SiGe (Cm) (+2.4% uniaxial strain along [010], other dimensions held) was studied in GFN1-xTB (tight binding) (remark: doubtful: the gap is so narrow that the bands may be crossed or inverted), where its computed smallest direct gap equals 0.262 eV.
Within DFT (PBEsol), Sc3Al2InN6 (C2/m) is found to have a computed smallest direct gap of 0.775 eV.
Ga8P7Sb (Cm) was studied in SCAN, where its computed smallest direct gap equals 0.718 eV.
Within rev-vdW-DF2, rock-salt GeTe is found to have a computed smallest direct gap of 0.302 eV.
Within DFT (PBE), GaScAlN3 (I4mm) is found to have a computed smallest direct gap of 0.852 eV.
Within PBE+D3, AlGa3O6 (R3) (-1% biaxial strain in the (0001) plane) is found to have a computed smallest direct gap of 3.322 eV. In the lab, Al0.5Ga1.5O3 (alloy, monoclinic beta, C2/m) shows a band gap of 5.15 eV (film, XPS energy loss onset).
InAlAsSb (Pmm2) (+0.5% biaxial strain in the (001) plane) was studied in hybrid DFT (HSE06), where its computed smallest direct gap equals 0.588 eV.
Sb2SeTe2 (R3m) was studied in PBE+D3(BJ), where its computed smallest direct gap equals 0.206 eV. In the lab, Sb2SeTe2 (alloy, R-3m) shows a band gap of 0.42 eV (98 K, FTIR).
A two-dimensional structure of Bi3SbS6 was studied in HSE06+D3(BJ), where its computed smallest direct gap equals 1.747 eV.
Within PBE0@PBE, GaN (P6_3/mmc) is found to have a computed smallest direct gap of 3.920 eV. Experiment gives GaN (wurtzite, P63mc) a band gap of 3.45 eV (298 K).
Ag3VO4 (I-42m) was studied in DFT (PBE), where its computed smallest direct gap equals 0.840 eV.
K3Ta2NbO9 (P4/mmm) (-1% biaxial strain in the (110) plane) was studied in AM05, where its computed smallest direct gap equals 2.220 eV.
W3MoSe4Te4 (Pmm2) (+2% uniaxial strain along [001], other dimensions held) was studied in DFT (PBEsol), where its computed smallest direct gap equals 0.793 eV.
Within DFT (PBEsol), Pb2ZrTiO6 (Amm2) (+2% uniaxial strain along [100]) is found to have a computed smallest direct gap of 2.191 eV.
Li2CuClBr2 (P3m1) was studied in r²SCAN+rVV10, where its computed smallest direct gap equals 2.764 eV.
GeSi5C6 (P3m1) was studied in DFT (PBE), where its computed smallest direct gap equals 3.085 eV.